Computed values

DFT-PBEsol gives NaICl₂ in P6₃/mmc, no. 194 a cell volume per atom of 32 Å3/atom.
DFT (r2SCAN) predicts that Co11Si5 in Pm-3m has a cell volume per atom of 11 Å3/atom.
SevenNet-0 (machine-learned potential) gives cubic perovskite lanthanum aluminium oxide (under biaxial strain of -1% in the (001) plane) a cell volume per atom of 11 Å3/atom. Experiment gives unstrained LaAlO3 (Pm-3m) a volume of 11.08 Å³/atom (diffraction).
DFT-PBEsol predicts that Ti₅WNi₄ intermetallic in P4/mmm, no. 123 has a cell volume per atom of 14 Å3/atom.
DFT-PBEsol gives TaMo₃Ru₁₀Co₂ intermetallic in I4/mmm, no. 139 (at 7.5 GPa) a cell volume per atom of 13 Å3/atom.
PET-MAD-S 1.6+D3(BJ) (machine-learned potential) predicts that Sr₂SnH₈ (strontium tin hydride) in C2/m, no. 12 has a cell volume per atom of 15 Å3/atom.
vdW-DF-cx gives Ir₂Si (iridium silicide) in Fm3̄m, no. 225 a cell volume per atom of 15 Å3/atom.
PET-OMat-S (machine-learned potential) predicts that Sr2ZrPdO6 in P4/mmm (P4/mmm order with 67% unlike pairs) has a cell volume per atom of 14 Å3/atom.
DFT-PBEsol predicts that Sr₂Ga₂Bi intermetallic in Cmmm, no. 65 (under biaxial strain of +3% in the (001) plane) has a cell volume per atom of 28 Å3/atom.
r2SCAN+D3(BJ) predicts that C₅H₃I₂N in Fmm2, no. 42 (uniaxial [100] strain of -0.75%) has a cell volume per atom of 16 Å3/atom. When unstrained C5H3I2N (Fmm2) is measured, the volume is 16.30 Å³/atom (148 K, diffraction).
DFT-PBEsol predicts that PbSi₈C in R3m, no. 160 has a cell volume per atom of 19 Å3/atom.
PET-OMat-S (machine-learned potential) predicts that NaInMoF₆ (sodium indium molybdenum fluoride) in P312, no. 149 has a cell volume per atom of 19 Å3/atom.
DFT-PBEsol predicts that B4 magnesium selenide (uniaxial [11̄00] strain of -1.5%) has a cell volume per atom of 26 Å3/atom.
MACE-MPA-0 (machine-learned potential) gives MgZnO₂ (magnesium zinc oxide) in Pna2₁, no. 33 a cell volume per atom of 12 Å3/atom.
HISS gives FeSeO4 in Cmcm (remark: not the ground state; doubtful: it relaxed to a cell whose proportions differ from the given one's by over 8%) a cell volume per atom of 11 Å3/atom.
DFT (r2SCAN) gives W2Ti3C5 in R-3m a cell volume per atom of 10 Å3/atom.
AM05 gives CaYSe₂ (calcium yttrium selenide) in R3̄m, no. 166 a cell volume per atom of 24 Å3/atom.
DFT (r2SCAN) predicts that Cd2Sn2ZnSe5 in R3m has a cell volume per atom of 24 Å3/atom.
SevenNet-0+D3(BJ) (machine-learned potential) gives Mg₂Hg₃Zn₂Te₇ (magnesium mercury zinc telluride) in R3m, no. 160 a cell volume per atom of 32 Å3/atom.
PET-OMat-S (machine-learned potential) gives Ti₃MoPd₂ intermetallic in P3̄m1, no. 164 (at 4 GPa) a cell volume per atom of 15 Å3/atom.
DFT-PBEsol gives MgSc2SiO6 in R-3 a cell volume per atom of 10 Å3/atom.
PET-OMat-S (machine-learned potential) predicts that W₆CoPtNi₄ intermetallic in Amm2, no. 38 has a cell volume per atom of 14 Å3/atom.
hybrid DFT (HSE06) predicts that Li2AgAsSeS3 in Cm (+1.2% biaxial strain in the (100) plane) has a cell volume per atom of 22 Å3/atom.
r2SCAN+rVV10 gives TaPt₃Se₈ (tantalum platinum selenide) in C2/m, no. 12 (at 6 GPa) a cell volume per atom of 20 Å3/atom.
MACE-MPA-0 (machine-learned potential) predicts that ScPtAuAl in F-43m has a cell volume per atom of 17 Å3/atom.
SevenNet-l3i5 (machine-learned potential) gives In₃Ga₄P₄As₃ in R3m, no. 160 a cell volume per atom of 24 Å3/atom.
DFT (r2SCAN) gives AlGaTe₂ (aluminum gallium telluride) in P4/nmm, no. 129 (under biaxial strain of -1.5% in the (001) plane) a cell volume per atom of 25 Å3/atom.
r2SCAN+rVV10 gives TiSnSSe₃ in Cm, no. 8 a cell volume per atom of 24 Å3/atom.
PET-OMat-S (machine-learned potential) gives LiSr₂AgP₂ (lithium strontium silver phosphide) in P6̄m2, no. 187 a cell volume per atom of 23 Å3/atom.
DFT-PBEsol gives As4PbS8 in F-43m (at 4.5 GPa) a cell volume per atom of 21 Å3/atom.
DFT (r2SCAN) predicts that ZrCd₂ intermetallic in I4₁/amd, no. 141 has a cell volume per atom of 21 Å3/atom.
PET-MAD-S 1.6 (machine-learned potential) predicts that A15 Nb3Ge in Pm-3n (-0.5% biaxial strain in the (111) plane) has a cell volume per atom of 17 Å3/atom. As measured, unstrained Nb3Ge (Pm-3n) has a volume of 17.25 Å³/atom (diffraction).